Calculated properties

According to AM05, cesium tetrabromogallate (#62) has a volume of 42 Å³ per atom.

At the rev-vdW-DF2 level, HfCrS₂Te₂ (#10) shows a volume of 23 Å³ per atom.

At the PET-MAD-S 1.6 (machine-learned potential) level, BaNiO₂ (#63) shows a volume of 16 Å³ per atom. In experiments on it, the volume is 15.66 Å³/atom (diffraction).

According to MEAM (force field), MoPd3 (R-3m) has a volume of 15 Å³ per atom.

At the r²SCAN level, Ta₂Au (#69) shows a volume of 18 Å³ per atom.

According to r²SCAN, RbCdIrCl₆ (#5) has a volume of 30 Å³ per atom.

At the r²SCAN level, Ti₃Si₂ (#127) shows a volume of 15 Å³ per atom.

According to r²SCAN, Ta5W3 (P4/mmm) has a volume of 17 Å³ per atom.

According to rev-vdW-DF2, Bi4Sb2Se4S2Te3 (P-1) has a volume of 30 Å³ per atom.

At the r²SCAN level, V₂Fe₂PtNi₃ (#107) shows a volume of 12 Å³ per atom.

At the r2SCAN+D3(BJ)-ATM level, KLiZnTe2 (I-4m2) shows a volume of 28 Å³ per atom.

At the PBEsol level, HfZrWIr (#216) shows a volume of 17 Å³ per atom.

At the SevenNet-l3i5 (machine-learned potential) level, Nb₂PdSi₂ (#127) (remark: doubtful: it relaxed to a cell whose proportions differ from the given one's by over 8%) shows a volume of 15 Å³ per atom.

At the SG4 level, AGSe (#12) shows a volume of 19 Å³ per atom. Experiment gives AgGaSe2 (I-42d) a volume of 24.42 Å³/atom (diffraction).

At the HSE06+D3 level, ZrSnSSe₃ (#6) shows a volume of 26 Å³ per atom.

At the PET-OMat-S+D3(BJ) (machine-learned potential) level, TiSi₃C₄ (#8) shows a volume of 11 Å³ per atom.